DFT results

Task: estimate the PET-OMAD-S+D3(BJ) (machine-learned potential) result for TiO2 (Fd-3m, cubic) (biaxially strained by +1.5% in the (001) plane).
Answer: strain energy 1.937 meV/atom and mean in-plane stress (negative in compression) 0.866 GPa

Task: estimate the GFN1-xTB (tight binding) result for ordered InP0.25As0.75 (R3m, rhombohedral) (biaxially strained by +4.5% in the (0001) plane).
Answer: volume 29.0 Å³/atom

Q: What does PBE+D3(BJ) give for Al8Te2Se3S3 (P3m1)?
A: The volumetric mass density is 3.386 g/cm³, the average nearest-neighbor distance ⟨dNN⟩ is 2.455 angstrom, the lattice parameter along the a axis is 3.748 angstrom, the unit-cell edge length c is 32.41 angstrom and the ⟨d⟩ from the Al site to its 4 NNs is 2.485 angstrom.

As measured, unstrained GaSe (P63/mmc) has a volume of 24.24 Å³/atom (diffraction).
Q: What does PBE+D3(BJ) give for beta-GaSe (P63/mmc) (+0.8% biaxial strain in the (0001) plane)?
A: The volume is 24.8 Å³/atom.